Q: What does r2SCAN+D3(BJ) give for C$_{6}$H$_{4}$BrNO (space group No. 4) (at 8 GPa)?
A: The volume is 9 Å³/atom.
Experimentally, C6H4BrNO (P21) at ambient pressure has a volume of 11.84 Å³/atom (100 K, diffraction).

Q: What does PET-OMAD-S+D3(BJ) (machine-learned potential) give for SnBiSe3 (space group R-3)?
A: The bulk modulus is 37 GPa.

Q: What does BLYP give for Nb1 Sn1 Ti2 (space group No. 63)?
A: The density of states within about 0.2 eV of the Fermi level is 0.957 states/eV per atom.

Task: estimate the AK13 result for Cs1 F7 Y2 (space group No. 65).
Answer: mean electronic relative permittivity 2.084 and long-wavelength refractive index (mean over directions) 1.444

Task: estimate the PET-MAD-S 1.6 (machine-learned potential) result for Bi1 Li3 Te4 (space group No. 139).
Answer: volume 28 Å³/atom

Task: estimate the PBEsol+DMFT result for cubic BaRuO$_{3}$.
Answer: largest lasting moment of a d shell in the paramagnet 1.091 μB, largest instantaneous moment of a d shell 1.795 μB and mass enhancement of the quasiparticles 2.280

Q: What does rev-vdW-DF2 give for Cl4 F2 Sn1 Tl2 (space group No. 12) (+2% biaxial strain in the (001) plane, other dimensions held)?
A: The hole mass (harmonic mean over directions) is 0.864 m_e, the energy relative to the unstrained cell is 0.971 meV/atom and the mean in-plane stress, positive in tension is 0.592 GPa.

Task: estimate the r2SCAN result for RhC$_{6}$N$_{6}$H$_{3}$ (space group No. 162) (remark: doubtful).
Answer: hole mass (harmonic mean over directions) 2.841 m_e

Task: estimate the LDA result for In2Al2PSb3 (space group P-4m2) (remark: doubtful: it includes the strain energy of another functional's geometry).
Answer: formation energy -0.1 eV/atom

Task: estimate the PBEsol result for Mo1 O6 Pb3 (space group No. 12).
Answer: volume 15 Å³/atom

Task: estimate the r2SCAN+SOC result for Cs2 N4 Ti1 W1 (space group No. 82).
Answer: volume 20 Å³/atom

Q: What does rVV10 give for C$_{24}$H$_{20}$O$_{4}$ (space group No. 14) (at 4 GPa)?
A: The lowest optical phonon at the zone centre (negative if imaginary) is 33.33 cm⁻¹.

Task: estimate the MACE-MPA-0 (machine-learned potential) result for Ba1 Cd1 O8 S2 (space group No. 148) (remark: without LO-TO splitting).
Answer: highest zone-center phonon 1081 cm-1

Task: estimate the r2SCAN+SOC result for hexagonal Pu$_{2}$O$_{3}$ (+2.4% uniaxial strain along [11-20]).
Answer: largest spin moment on one atom 4.811 μB and largest orbital moment on one atom, in size 1.527 μB
As measured, unstrained Pu2O3 (β, hexagonal La2O3 type, P-3m1) has an ordered moment of 0.85 μB (for Pu).

Q: What does PBEsol give for Cr1 Mo1 Sb4 (space group No. 8) (-1.2% biaxial strain in the (001) plane)?
A: The calculated band gap is 0.0 eV.

Q: What does MACE-MPA-0 (machine-learned potential) give for Cd2 Pb3 S6 Sn1 (space group No. 164)?
A: The shear modulus (Hill average) is 18.95 GPa, the Young's modulus (Hill average) is 51.28 GPa, the elastic constant C11 is 77.53 GPa, the elastic constant C12 is 48.40 GPa, the elastic constant C13 is 46.95 GPa and the elastic constant C33 is 84.27 GPa.